Calculated properties

PBEsol run on KBH4 in F-43m finished: largest thin-film transverse piezoelectric coefficient e31,f = 0.16 C/m2, maximum energy harvesting figure of merit e31,f²/ε = 0.7 GPa
r²SCAN+rVV10 run on Na2(NO3)Cl in P2/c finished: pressure dependence of the mean index of refraction d⟨n⟩/dP = 11.70 10⁻³ per GPa, maximum stress-optic constant C = 8.4 per TPa, highest AO figure of merit for longitudinal acoustic waves = 4.52 10⁻¹⁵ s³/kg, maximum Brillouin figure of merit n⁷p²/(ρv) = 138.5 10⁻⁹ m² s/kg
r2SCAN run on CsSnO(BO3) in P-62m finished: calculated minimum direct band gap = 2.32 eV
the Bethe-Salpeter equation (on r²SCAN's bands) run on KLiTiS3 in C2/c finished: BSE-calculated electron–hole binding energy of the lowest-lying spin-singlet exciton = 0.361 eV, splitting between the lowest singlet and the lowest bright exciton = 0.000 meV, splitting between the lowest singlet and the first non-dark singlet = 0.000 meV, first bright exciton's total oscillator strength = 0.84 per nm³, first bright exciton's oscillator strength in its most strongly absorbed polarisation = 2.5 per nm³, E(S1) − E(T1) = 64.2 meV
HSE06 run on CaMgIn2 in Fm-3m finished: volume per atom = 26 Å^3/atom
PBEsol run on BaPdHg in P6_3/mmc finished: line resistivity at 8 nm linewidth and 300 K (square cross-section) = 33.5 uOhm cm
r2SCAN run on Li3LaSb2 in P-3m1 finished: volume per atom = 23 Å^3/atom
PBEsol run on Ca3SbH(BH4)2 in P2_1 finished: volume per atom = 12 Å^3/atom
PBEsol, quasi-harmonic to first order run on Pd3Cd4Ga in I4/mcm finished: mean linear thermal expansivity at room temperature calculated with the PBEsol functional = 16.2 ppm/K, average αL (PBEsol, 300–1000 K) = 16.5 ppm/K, mode-averaged Grüneisen parameter at room temperature calculated with the PBEsol functional = 2.23, PBEsol temperature derivative of pressure at constant volume at room temperature = 5.19 MPa/K
r2SCAN run on PdTl2 in I4/mcm finished: volume per atom = 23 Å^3/atom [measured: volume = 21.58 Å³/atom (diffraction)]
r²SCAN+rVV10, from the optical spectrum run on LiPbSb2 in P4/mmm finished: intraband plasma energy ħω_p = 9.04 eV
Boltzmann equation in PET-MAD, on a structure that the potential relaxed and DFT didn't run on LiCaAlSb2 in P3m1, temperature: 300, grain: 50 finished: MLIP-BTE ⟨κ_lat⟩ at room temperature = 5.52 W/m·K, κL along the highest-κL direction (BTE, MLIP, 300 K) = 6.15 W/m·K, Boltzmann-transport lattice thermal conductivity κl along the poorest-conducting direction at room temperature from a machine-learned force field = 4.26 W/m·K, lattice thermal conductivity anisotropy ratio κ_max/κ_min at room temperature (BTE, machine-learned potential) = 1.44, directionally averaged lattice thermal conductivity κL of the isotopically pure crystal at room temperature from the phonon BTE with an ML potential = 5.60 W/m·K, mode-averaged relative phonon linewidth ⟨Γ/ω⟩ (MLFF + BTE, 300 K) = 1.1 %
r²SCAN+rVV10 run on Na2ZnSiSe4 in I-42m finished: isochoric thermal pressure coefficient γV at room temperature from r²SCAN = 2.79 MPa/K, (∂T/∂P)_S at room temperature (r2SCAN+vdW) = 14.5 K/GPa
vdW-DF3-opt2 run on ilmenite-type ZnTiO3 in R-3 finished: formation energy per atom = -2.6 eV atom⁻¹ [measured: formation enthalpy = -309.1 kcal/mol (298 K)]
r2SCAN run on Sr2SnB6S12 in R-3 finished: magnetization M = 0.0 μB/atom
HSE06 run on CaAgSb in Pnma finished: calculated minimum direct band gap = 0.83 eV, density ρ = 5.93 g/cm3, energy relative to the most stable decomposition products = 6 meV/atom
r2SCAN run on CsLaHg4 in P6/mmm finished: phonon-limited electrical resistivity at room temperature in the lowest-resistivity direction = 42.71 uOhm cm, electrical resistivity anisotropy ratio (max/min) = 6.08, phonon contribution to the resistivity at 77 K (Ziman formula, r2SCAN meta-GGA) = 14.11 uOhm cm, phonon-limited (1/ρ)(dρ/dT) at room temperature from r2SCAN = 0.34 % per K, electron transport lifetime τtr at room temperature (Drude model, r2SCAN) = 6.6 fs, unscreened plasma frequency ωp from the r²SCAN functional = 3.54 eV
r²SCAN+rVV10 run on Hg2SeCl2 in I-4m2 finished: calculated energy gap = 0.6 eV
r²SCAN+rVV10 run on perovskite NaMgH3 finished: formation energy per atom = -0.3 eV atom⁻¹ [measured: formation enthalpy = -145 kJ/mol (from hydrogen's equilibrium pressures)]
r²SCAN with the coupling to phonons run on Zr6RuBiSe in P-6 finished: r2SCAN Sommerfeld coefficient = 24.15 mJ/(mol K²)
r²SCAN+rVV10 run on La2Ni2I in Cmcm finished: magnetization M = 0.0 μB/atom
optB86b-vdW run on HfNbCS2 in P3m1 finished: density ρ = 6.88 g/cm3, energy relative to the most stable decomposition products = 107 meV/atom, DOS at EF = 0.31 per eV per atom
r²SCAN+D4 run on ordered LiI0.5Br0.5 in R-3m finished: static εr = 17
r²SCAN+rVV10 run on AlCrTe2 in I-42d finished: magnetization M = 0.0 μB/atom
r2SCAN run on Ni2GeAs in P-6m2 finished: density ρ = 7.93 g/cm3, energy relative to the most stable decomposition products = 5 meV/atom, cohesive energy = 4.29 eV atom⁻¹, DOS at EF = 0.58 per eV per atom
HSE06 run on KNbO3 in R-3 finished: calculated minimum direct band gap = 5.43 eV, density ρ = 3.31 g/cm3 [measured: KNbO3 (orthorhombic, Amm2): density = 4.617 g/cm³]
PBEsol, harmonic run on LuAuSi in P-6m2, element: Au finished: lowest non-acoustic phonon frequency at Γ using the PBEsol functional (negative values denote imaginary modes) = 91 cm⁻¹, PBEsol maximum zone-center phonon frequency without the nonanalytic term = 313 cm⁻¹, lowest cell-doubling zone-boundary phonon frequency from PBEsol (imaginary frequencies given as negative) = 43 cm⁻¹, most negative imaginary-mode wavenumber calculated with the PBEsol functional (0 if none) = 0 cm⁻¹, maximum phonon frequency (PBEsol) = 361 cm⁻¹, mean vibrational frequency calculated with the PBEsol functional = 158 cm⁻¹
rev-vdW-DF2 run on PbSnI4 in P3m1 finished: magnetization M = 0.0 μB/atom
r2SCAN run on SrVO2(PO4) in P2_1/c finished: αV/3 at room temperature (r2SCAN, full QHA) = 8.8 ppm/K, absolute ratio of negative- to positive-Grüneisen mode contributions to thermal expansion at room temperature, calculated with r²SCAN = 0.0 %, mean linear CTE (300–1000 K) mismatch with 5 × 10⁻⁶/K (r2SCAN) = 4.6 ppm/K
rev-vdW-DF2 run on PtI4 in Cmmm finished: formation energy per atom = -0.1 eV atom⁻¹ [measured: PtI4 (phase not stated): formation enthalpy = -72.8 kJ/mol, or -0.151 eV/atom (298 K)]
r2SCAN run on BaH2SeI2 in Pnma, window: 120 400 finished: position of the strongest Raman peak between 120 and 400 cm⁻¹ = 215 cm⁻¹, Raman efficiency of the most intense line between 120 and 400 cm⁻¹ = 333.3 10⁻⁹ per cm and steradian, total Raman dS/dΩ (non-LO modes, 120–400 cm⁻¹) = 575.7 10⁻⁹ per cm and steradian, integrated intensity of the strongest Raman peak between 120 and 400 cm⁻¹ relative to the whole spectrum = 13 %, maximum zone-center phonon frequency without the nonanalytic correction = 2370 cm⁻¹
r2SCAN run on LiPd2H2 in P-3m1 finished: magnetization M = 0.0 μB/atom